Computed values

ordered Sn0.5Si2Ge1.5C (space group No. 8), +2% (001) biaxial strain, out-of-plane dimension fixed; DFT (PBEsol); density of states within about 0.2 eV of the Fermi level: 0.071 states/eV per atom; energy relative to the unstrained cell: 10.26 meV/atom; mean in-plane stress, positive in tension: 4.521 GPa
MgIn2Si2 (magnesium indium silicide) (space group No. 99); TPSS; density of states within about 0.2 eV of the Fermi level: 0.322 states/eV per atom
Nb2MoSi6 (space group C222), -2.25% biaxial strain in the (001) plane; r2SCAN meta-GGA; density of states within about 0.2 eV of the Fermi level: 0.350 states/eV per atom; energy relative to the unstrained cell: 19.51 meV/atom; mean in-plane stress, positive in tension: -10.02 GPa
Pb3Si (lead silicide) (space group No. 115), same cell size and shape as Sn3Si; DFT (PBEsol); density of states within about 0.2 eV of the Fermi level: 0.186 states/eV per atom
intermetallic CoNiCu2 (space group No. 99); DFT (PBEsol); density of states within about 0.2 eV of the Fermi level: 0.722 states/eV per atom; spin polarisation near the Fermi level: -53.33 %; largest spin moment on one atom: 1.575 μB; Drude plasma energy (mean over directions): 5.832 eV; Drude plasma energy (in the basal plane): 5.948 eV; Drude plasma energy (along c): 5.593 eV
intermetallic BaAu5 (space group No. 191); revPBE (remark: doubtful); density of states within about 0.2 eV of the Fermi level: 0.481 states/eV per atom
Zr2HgN2 (zirconium mercury nitride) (space group No. 99); DFT (PBE); density of states within about 0.2 eV of the Fermi level: 0.417 states/eV per atom
ordered Ta0.25Nb0.75C (space group No. 25); DFT (PBE); density of states within about 0.2 eV of the Fermi level: 0.455 states/eV per atom
α-NiS (space group No. 194); r2SCAN meta-GGA; density of states within about 0.2 eV of the Fermi level: 0.631 states/eV per atom; mean Fermi velocity: 3.467 10⁵ m/s
AuCuGe2 (gold copper germanide) (space group No. 164), +2% (10-10) biaxial strain, out-of-plane dimension fixed; vdW-DF-cx; density of states within about 0.2 eV of the Fermi level: 0.372 states/eV per atom; mean Fermi velocity: 9.748 10⁵ m/s
TiSi2C3 (space group No. 156), under 5 GPa; DFT-LDA; density of states within about 0.2 eV of the Fermi level: 0.337 states/eV per atom
B2 PdAl (space group Pm-3m), at 5 GPa; r2SCAN meta-GGA; density of states within about 0.2 eV of the Fermi level: 0.294 states/eV per atom; mean Fermi velocity: 10.49 10⁵ m/s; melting point: 2049 K; vs expt.: PdAl (Pm-3m) at ambient pressure: melting point 1918 K